[PBEsol+DMFT] monoclinic Nb2Ta in C2/m, No. 12, +1% uniaxial strain parallel to [100]: highest long-lived on-site d-electron moment in the paramagnetic (PM) phase = 0.139 μ_B, maximum short-time (τ = 0) d-shell moment = 1.738 μ_B, ratio of the quasiparticle effective mass to the band mass = 1.080
[optB88-vdW] cubic VCu3 in Pm-3m, No. 221, lattice fixed to that of VIr3: density of states within about 0.2 eV of the Fermi energy = 0.639 states/eV per atom, mean magnitude of the group velocity on the Fermi surface = 3.789 10⁵ m/s, near-EF spin polarization = -1.65 %, maximum local spin moment = 2.293 μ_B
[evGW0@r²SCAN] tetragonal calcium magnesium oxide in P4/nmm, No. 129: computed Eg (direct) = 5.329 eV
[MN15-L] Na4SrAs2 in R-3m: conduction-band effective mass = 0.12 m0
[HSE12s] Heusler YCu2In in Fm-3m: lowest optical phonon frequency at Γ (imaginary shown as negative) = 108.5 cm⁻¹
[r²SCAN] MnRuNiAl in F-43m, +2.25% uniaxial strain along [001], other dimensions held: computed energy band gap = 0.00 eV
[r²SCAN] trigonal CaNi2InZn2 in P-3m1, No. 164, lattice fixed to that of CaNi2AgZn2 (remark: without LO-TO splitting): maximum zone-center phonon frequency (no LO-TO splitting) = 224 cm⁻¹
[HSE06] orthorhombic SrTlAlTeSe3 in Aem2, No. 39: computed energy band gap = 0.93 eV
[HSE06] B19 CdAu in Pmma: density of states within about 0.2 eV of the Fermi energy = 0.262 states/eV per atom, mean magnitude of the group velocity on the Fermi surface = 13.11 10⁵ m/s
[r²SCAN] rhombohedral Pb2CdSnSe4 in R3m, No. 160: hole conductivity effective mass (directional harmonic mean) = 0.251 m0
[GGA-PBEsol] tetragonal Ba3Sc2Cu2O5S2 in I4/mmm, No. 139, -0.75% uniaxial strain parallel to [001]: static dielectric constant ε0 = 23.8
[LDA] Rh3NiGa2 in P2/m, on the lattice of Rh3PtGa2: magnetic moment = 0.00 Bohr magnetons per atom
[GGA-PBEsol] RbTlO in R3m: static dielectric constant ε0 = 12.4
[GGA-PBEsol] L12 FePd3 in Pm-3m, +1.5% biaxial strain in the (110) plane: lowest optical phonon frequency at Γ (imaginary shown as negative) = 124.3 cm⁻¹
[r²SCAN] orthorhombic In2GaAlP4 in Pmm2, No. 25: computed Eg (direct) = 1.629 eV
[HSE06] orthorhombic MnFe2Ge3 in Cmmm, No. 65 (remark: doubtful): E_f = 0.02 eV atom⁻¹
[MACE-MPA-0 (machine-learned potential)] rhombohedral magnesium telluride in R3m, No. 160: mean atomic volume = 34.4 Å3/atom; vs expt.: MgTe (P63mc): volume 32.42 Å³/atom (diffraction)
[GGA-PBEsol] ZrVC2 in P63/mmc: intrinsic resistivity at 300 K = 14.9 micro-ohm cm
[BEEF-vdW] A-type yttria, +2.25% uniaxial deformation along [1-100], cell otherwise fixed: elastic strain energy = 4.705 meV per atom, uniaxial tensile stress (negative in compression) = 5.010 GPa
[r²SCAN+SOC] TiV2RuN2 in Imm2: E_f = -0.86 eV atom⁻¹
[HSE06] tetragonal SrMgZnN2 in I4mm, No. 107: mean atomic volume = 16.2 Å3/atom
[GGA-PBEsol] delta-WN in P-6m2, +1% biaxial strain in the (10-10) plane (remark: without LO-TO splitting): maximum zone-center phonon frequency (no LO-TO splitting) = 465 cm⁻¹
[GGA-PBEsol] tetragonal LaMgAsO in P4/nmm, No. 129: lowest optical phonon frequency at Γ (imaginary shown as negative) = 61.19 cm⁻¹
[GGA-PBEsol] MnP-type platinum silicide, -2% uniaxial strain parallel to [001] (remark: without LO-TO splitting): maximum zone-center phonon frequency (no LO-TO splitting) = 410 cm⁻¹
[r²SCAN] monoclinic silica in P2_1/c, No. 14 (remark: without LO-TO splitting): maximum zone-center phonon frequency (no LO-TO splitting) = 1214 cm⁻¹; vs expt.: SiO2 (rutile (stishovite), P42/mnm): highest zone-centre phonon 967 cm⁻¹ (Raman scattering)
[HSE06] orthorhombic ZrAuCu2 in Pmm2, No. 25: density of states within about 0.2 eV of the Fermi energy = 0.454 states/eV per atom, mean magnitude of the group velocity on the Fermi surface = 5.470 10⁵ m/s
[MACE-MPA-0+D3(BJ) (machine-learned potential)] triclinic TlIn3H4Se4 in P1, No. 1, lattice fixed to that of TlIn3H4S4: lowest optical phonon frequency at Γ (imaginary shown as negative) = 32.46 cm⁻¹
[HSE12s] tetragonal Ag4RhNi in I422, No. 97: density of states within about 0.2 eV of the Fermi energy = 0.324 states/eV per atom, near-EF spin polarization = -29.31 %, maximum local spin moment = 1.521 μ_B
[HSE06] WC-type zirconium monotelluride, +1.5% uniaxial deformation along [11-20], cell otherwise fixed: lowest optical phonon frequency at Γ (imaginary shown as negative) = 202.8 cm⁻¹
[LAK] trigonal Sn6SiC in P3m1, No. 156, (0001) biaxial strain, ε = -0.75%: density of states within about 0.2 eV of the Fermi energy = 0.209 states/eV per atom
[HSE06] tetragonal Mo7Au in P4/mmm, No. 123: computed energy band gap = 0.00 eV
[MVS] orthorhombic Sr2PtO4 in Imma, No. 74: hole conductivity effective mass (directional harmonic mean) = 1.795 m0